MACE-MPA-0 (a learned potential that was trained on PBE), at its own relaxed structure and not DFT's predicts that orthorhombic Ni$_{2}$Si has a heat of formation of -0.6 eV/atom. When Ni2Si (Pnma) is measured, the formation enthalpy is -132 kJ/mol.

vdW-DF-cx predicts that Ce$_{3}$Pd$_{3}$Bi$_{4}$ [I$\bar{4}$3d, no. 220] has a heat of formation of -0.8 eV/atom.

HSE06, corrected for spin-orbit coupling predicts that half-Heusler HfCoSb [F$\bar{4}$3m, no. 216] has a heat of formation of -0.6 eV/atom.

rev-vdW-DF2 predicts that IrSn2 [Fm-3m] has a heat of formation of -0.3 eV/atom.

r2SCAN+D4 predicts that pyrochlore Nd$_{2}$Zr$_{2}$O$_{7}$ has a heat of formation of -3.8 eV/atom. Measurements on it find a formation enthalpy of -967.24 kcal/mol (298 K).

MS2 predicts that NaBO2 [R-3c] has a heat of formation of -2.3 eV/atom. When it is measured, the formation enthalpy is -977 kJ/mol (298 K).

SCAN predicts that Nb2C [Pnma] has a heat of formation of -0.6 eV/atom. Measurements on Nb2C (Mo2C type, hexagonal, P63/mmc) find a formation enthalpy of -190 kJ/mol (298 K).

r²SCAN predicts that MgBr2 [P-3m1] has a heat of formation of -1.7 eV/atom. Experimentally, it has a formation enthalpy of -524.2 kJ/mol (powder, 298 K, solution calorimetry).

RPBE gives CdSiP$_{2}$ chalcopyrite a heat of formation of -0.2 eV/atom. In experiments on it, the formation enthalpy is -108.8 kJ/mol.

HSEsol gives bütschliite K$_{2}$Ca(CO$_{3}$)$_{2}$ a heat of formation of -2.1 eV/atom.

vdW-DF2 gives LiSrBO$_{3}$ [P2$_{1}$/c, no. 14] a heat of formation of -3.0 eV/atom.

AM05 gives KSi$_{2}$P$_{3}$ [C2/c, no. 15] a heat of formation of -0.4 eV/atom.

HSE06 gives olivine LiMnPO$_{4}$ a heat of formation of -2.4 eV/atom.

r2SCAN+D3 gives Mn5Si3O12 [Ia-3d] (remark: D3 may have made this false) a heat of formation of -2.5 eV/atom.

LDA predicts that RbCuZrS$_{3}$ [Cmcm, no. 63] has a heat of formation of -1.4 eV/atom.

revPBE gives KZn₄B₃O₉ [#13] a heat of formation of -1.8 eV/atom.